| Formula | Space group | System | Method | Remark | Result | experiment |
|---|---|---|---|---|---|---|
| rhombohedral ordered PbHf<sub>0.5</sub>Zr<sub>0.5</sub>O<sub>3</sub> | R3m | - | HSE06@PBE | - | calculated smallest direct gap 4.499 eV | - |
| orthorhombic GeSiTaV | Pmmm | - | PET-OMAD-S (machine-learned potential) | without LO-TO splitting | top optical phonon 371 cm⁻¹ | - |
| epsilon-gallium(II) telluride | P-6m2 | - | rev-vdW-DF2 | - | lattice constant a 4.109 Å; lattice constant c 16.78 Å; density 5.342 g/cm³; mean distance to the nearest neighbour 2.572 Å; shortest distance from Ga to another atom 2.450 Å | GaTe (monoclinic, C2/m): density 5.44 g/cm³ |
| InGaAl4N6 | Cm | -2.25% uniaxial strain along [100] | HSE06@PBE | - | calculated smallest direct gap 3.687 eV | - |
| tetragonal ordered Mg<sub>0.5</sub>Zn<sub>0.5</sub>O | P4/mmm | uniaxial strain ∥ [100]: -3% | rigid-ion Morse (force field) | - | volume 9.1 Å³ per atom | - |
| PdNi3Si4 | Pm | - | LDA | doubtful: it includes the strain energy of another functional's geometry | energy of formation -0.58 eV per atom | - |
| monoclinic NbPtS<sub>6</sub>Sn | Cm | (010) biaxial strain, ε = -0.8% | PBE+D3(BJ) | - | longest distance from Nb to its first shell of neighbours 2.628 Å; strain normal to the (010) plane 0.304 % | - |
| orthorhombic ordered Si<sub>0.75</sub>Ge<sub>0.25</sub>O<sub>2</sub> | Cmmm | - | MACE-MPA-0+D3(BJ) (machine-learned potential) | without LO-TO splitting | top optical phonon 918 cm⁻¹ | - |
| orthorhombic Ge<sub>3</sub>Si<sub>2</sub>Sn | C222 | (001) biaxial strain, ε = -2% | GGA-PBEsol | - | volume 23.0 Å³ per atom | - |
| La2RuCoO6 | Fm-3m | - | HSE | - | net moment 0.50 μB per atom | - |
| trigonal Bi<sub>3</sub>GeSbSe<sub>7</sub> | P3m1 | - | HSE03 | doubtful: the step to a band edge, which was taken from another method's bands, may not hold here | calculated band gap 0.42 eV | - |
| tetragonal ordered CsSrCl<sub>1.5</sub>Br<sub>1.5</sub> | P-4m2 | - | GGA-PBE | - | density 3.211 g/cm³; mean distance to the nearest neighbour 3.156 Å; lattice constant a 5.885 Å; lattice constant c 11.75 Å; mean distance from the Sr site to its 6 nearest neighbours 2.941 Å | - |
| monoclinic N<sub>5</sub>Nb<sub>2</sub>TaTi<sub>2</sub> | C2/m | (010) biaxial strain, ε = +1% | GGA-PBEsol | - | volume 10.2 Å³ per atom | - |
| RhCo | P3m1 | - | LDA | not the ground state | density of states within about 0.2 eV of the Fermi level 1.352 states/eV per atom; mean Fermi velocity 2.881 10⁵ m/s; spin polarisation near the Fermi level -9.43 %; largest spin moment on one atom 1.660 μB | - |
| Bi2FeAlO6 | R3, no. 146 | - | GGA-PBE | - | calculated band gap 0.93 eV | - |
| SnPtTe4 | P-3m1 | - | optB88-vdW | - | density of states within about 0.2 eV of the Fermi level 0.511 states/eV per atom | - |
| monoclinic sodium bisulphate | P2<sub>1</sub>/c | - | SCAN | - | mean electron mass 0.54 electron masses | - |
| orthorhombic NbO<sub>4</sub>V | Cmmm | (001) biaxial strain, ε = +3.6% | GGA-PBEsol | - | density of states within about 0.2 eV of the Fermi level 0.522 states/eV per atom; spin polarisation near the Fermi level 76.70 %; largest spin moment on one atom 1.406 μB; energy relative to the unstrained cell 30.78 meV/atom; mean in-plane stress, positive in tension 12.67 GPa | - |
| Li2LuInO4 | I-4m2 | on the lattice of Li2ScInO4 | GGA-PBEsol | - | mean distance to the nearest neighbour 2.125 Å; mean distance from the Lu site to its 6 nearest neighbours 2.164 Å | - |
| TiMoN2 | P-3m1 | - | r2SCAN+rVV10 | doubtful | mean Fermi velocity 3.452 10⁵ m/s | - |
| hexagonal ordered W<sub>0.25</sub>Mo<sub>0.75</sub>S<sub>1.5</sub>Se<sub>0.5</sub> | P-6m2 | uniaxial strain ∥ [11-20]: +0.75% | PBE+D3(BJ) | - | volume 17.9 Å³ per atom | - |
| Al2SbP | Ima2 | - | MACE-MPA-0 (machine-learned potential) | - | energy of formation -0.32 eV per atom | - |
| rock-salt VC | Fm-3m | - | GGA-PBEsol | - | volume 8.7 Å³ per atom | volume 9.14 Å³/atom (diffraction) |
| cubic lutetium trifluoride | Pm-3m | cell parameters taken from ScF<sub>3</sub> | GGA-PBE | without LO-TO splitting | top optical phonon 588 cm⁻¹ | unstrained LuF3 (Pnma): highest zone-centre phonon 528 cm⁻¹ (295 K, polarized Raman) |